Computed values

CaLaY2 in R3m; r²SCAN; volume: 36.8 Å3/atom
KPuTiO<sub>6</sub> in No. 163; r²SCAN; volume: 16.0 Å3/atom
NaBaScF<sub>6</sub> in No. 163; r²SCAN; volume: 17.0 Å3/atom
Pd<sub>11</sub>In<sub>5</sub> in No. 10; r²SCAN; volume: 16.4 Å3/atom
Ho<sub>4</sub>RhCd in No. 216; r²SCAN; volume: 25.4 Å3/atom
FeRh<sub>2</sub>O<sub>6</sub> in No. 162; r2SCAN+U; volume: 10.4 Å3/atom
Sr<sub>2</sub>Ag<sub>3</sub>Ga in No. 25; r²SCAN; volume: 26.2 Å3/atom
BaSn2Cl6 in C2/m; r2SCAN+rVV10; volume: 29.8 Å3/atom
NaHgMnCl6 in C2/c; r2SCAN+U+rVV10; volume: 24.3 Å3/atom
Y6Ru2In in Immm; r²SCAN; volume: 26.2 Å3/atom
Zn<sub>3</sub>Al<sub>13</sub> in No. 38; r²SCAN; volume: 15.7 Å3/atom
K<sub>2</sub>TiW<sub>3</sub>O<sub>12</sub> in No. 166; r²SCAN; volume: 14.9 Å3/atom
C<sub>26</sub>H<sub>36</sub>NiO<sub>4</sub>P<sub>2</sub> in No. 2; r2SCAN+rVV10; volume: 9.2 Å3/atom
Co<sub>7</sub>Ni<sub>3</sub> in No. 38; r²SCAN; volume: 10.7 Å3/atom
Na2NiS2 in Cmc21; r²SCAN; volume: 18.6 Å3/atom
MgZr2Au6 in C2/m; r²SCAN; volume: 18.5 Å3/atom
K4BiTa3O12 in Im-3m; r²SCAN; volume: 13.1 Å3/atom
YbMnSi in No. 62; r²SCAN; volume: 19.1 Å3/atom [experiment: volume 17.87 Å³/atom (diffraction)]
Fe<sub>2</sub>Zn<sub>5</sub> in No. 127; r²SCAN; volume: 13.9 Å3/atom
Sr2Pt3ZnAs4 in P-4m2; r²SCAN; volume: 20.1 Å3/atom
MoCoGe in Pnma; r²SCAN; volume: 13.3 Å3/atom
Li<sub>2</sub>Np<sub>3</sub>PuS<sub>6</sub> in No. 12; r²SCAN; volume: 22.2 Å3/atom
In<sub>4</sub>SnTe<sub>3</sub> in No. 140; r2SCAN+rVV10; volume: 29.8 Å3/atom
Ba4IrCuZn2 in P-6m2; r2SCAN+rVV10; volume: 36.4 Å3/atom